DFT results

r2SCAN predicts that Ti7NaN8 in #225 has an atomic volume of 9.6 Å^3/atom.

r2SCAN predicts that Sc5Ta3B4C6 in P3m1 has an atomic volume of 11.2 Å^3/atom.

r2SCAN+rVV10 gives Al4LiSb4Br in #31 an atomic volume of 28.5 Å^3/atom.

r2SCAN predicts that Ir2Cu3 in R-3m has an atomic volume of 12.9 Å^3/atom.

Experimentally, NbSrO3 (Pnma) has a volume of 13.07 Å³/atom (diffraction). r2SCAN predicts that NbSrO3 in #63 has an atomic volume of 13.2 Å^3/atom.

As measured, TiB2 (P6/mmm) has a volume of 8.59 Å³/atom (diffraction). r2SCAN gives AlB2-type TiB2 in #191 an atomic volume of 8.5 Å^3/atom.

r2SCAN+rVV10 predicts that V2SnBr6 in #150 has an atomic volume of 29.2 Å^3/atom.

PBE0 gives Hf15Ca16PoO48 in #2 an atomic volume of 12.8 Å^3/atom.